DFT results

r²SCAN gives Sr2P2O5 (space group Immm) an average volume per atom of 19.6 Å3/atom.
DFT-LDA predicts that Ga2InAs2Sb (space group P3m1) has an average volume per atom of 25.7 Å3/atom.
GGA-PBEsol predicts that InAlB2P4 (space group I-42m) has an average volume per atom of 16.6 Å3/atom.
PET-MAD-S 1.6 (machine-learned potential) gives PdSiTe (space group Pca21) an average volume per atom of 20.3 Å3/atom.
GGA-PBEsol gives Mg3Zn3S4Se2 (space group P3m1) (-1% [1-100] uniaxial strain) an average volume per atom of 21.9 Å3/atom.
HSE predicts that CaIn (space group Pm-3m) has an average volume per atom of 28.7 Å3/atom.
When MnB2 (P6/mmm) is measured, the volume is 7.92 Å³/atom (diffraction). PET-OMat-S (machine-learned potential) gives MnB2 (space group R-3m) an average volume per atom of 7.6 Å3/atom.
PET-MAD-S 1.6 (machine-learned potential) gives NbWMn4 (space group P-3m1) (biaxially strained by +2% in the (0001) plane) an average volume per atom of 12.7 Å3/atom.